First-principles data

Zr₄WCr in P4/mmm, No. 123, constrained to the Ta₄WCr lattice | GGA-PBEsol (remark: doubtful) | net spin moment 0.10 μB per atom
ordered BeS₀.₅Se₀.₅ in P4̄m2, No. 115, at p = 4.5 GPa | HSE | lowest optical phonon frequency at Γ (imaginary shown as negative) 191.6 cm^-1
ordered Cs₀.₅K₀.₅ZnP in P3̄m1, No. 164 | GGA-PBEsol | ΔEf -0.43 eV per atom
strontium dialuminate in C2/c, No. 15, uniaxially strained by +2% along [010], zero transverse strain | HSE | theoretical bandgap 5.35 eV [experimental value: SrAl4O7 (C2/c): optical gap 5.11 eV (powder, doped with 15% Dy3+, combustion synthesis, UV absorption)]
magnesium metastannate in Pnma, No. 62 | rigid-ion Morse (force field) (remark: without LO-TO splitting) | maximum zone-center phonon frequency (no LO-TO splitting) 793 cm^-1
ordered Sn₀.₁₂₅Ge₀.₇₅Si₀.₁₂₅ in R3m, No. 160 | GGA-PBEsol (remark: without LO-TO splitting) | maximum zone-center phonon frequency (no LO-TO splitting) 376 cm^-1
CaZn₃W₄O₁₆ in P2, No. 3 | GGA-PBEsol (remark: without LO-TO splitting) | maximum zone-center phonon frequency (no LO-TO splitting) 887 cm^-1
cadmium selenide in R3m, No. 160 | HSE | theoretical bandgap 1.52 eV [experimental value: CdSe (P63mc): band gap 1.75 eV (n-type)]
2H-TaS2 in P63/mmc, +3% biaxial strain in the (0001) plane | rev-vdW-DF2 | V/N 19.8 Å3/atom [experimental value: unstrained TaS2 (P63/mmc): volume 19.18 Å³/atom (diffraction)]
In₂MnCdF₆ in Fm3̄m, No. 225 | HSE (remark: not the ground state) | theoretical bandgap 3.31 eV
GaB2P3 in Imm2 | GGA-PBEsol | theoretical bandgap 0.36 eV
ordered Cd₀.₂₅Hg₀.₂₅Zn₀.₅Se in R3m, No. 160 | r²SCAN | V/N 25.9 Å3/atom
SrGeAs₂O₈ in C2/m, No. 12 | GGA-PBEsol | B0 68 GPa
ordered Hf₀.₂₅Zr₀.₂₅Ti₀.₅N in Pmm2, No. 25 | GGA-PBEsol | bulk resistivity at room temperature 17.4 μΩ cm
NbNiPt in C2/c, No. 15, (001) plane strained biaxially by +4.5%, remaining dimensions unchanged | GGA-PBEsol | D(E) averaged from about 0.2 eV below to about 0.2 eV above EF 0.757 states/eV per atom | total energy per atom referenced to zero strain 91.59 meV per atom | average in-plane stress (tensile positive) 20.26 GPa
SrHg₃Ga in I4mm, No. 107, uniaxial [100] strain of +1.5% | GGA-PBEsol (remark: without LO-TO splitting) | maximum zone-center phonon frequency (no LO-TO splitting) 179 cm^-1